Calculated properties

rev-vdW-DF2 gives zirconium nitride in P6_3/mmc, No. 194 a calculated bandgap of 0.00 eV. When ZrN (phase not stated) is measured, the band gap is 0 eV (metallic, no gap). PBE+D3(BJ) predicts that gallium(II) sulfide in R-3m, No. 166 (+2.4% biaxial strain in the (0001) plane, other dimensions held) has a calculated bandgap of 0.95 eV. Experiment gives GaS (3-layer polytype, R-3m) a band gap of 2.55 eV (film, room-temperature photoluminescence).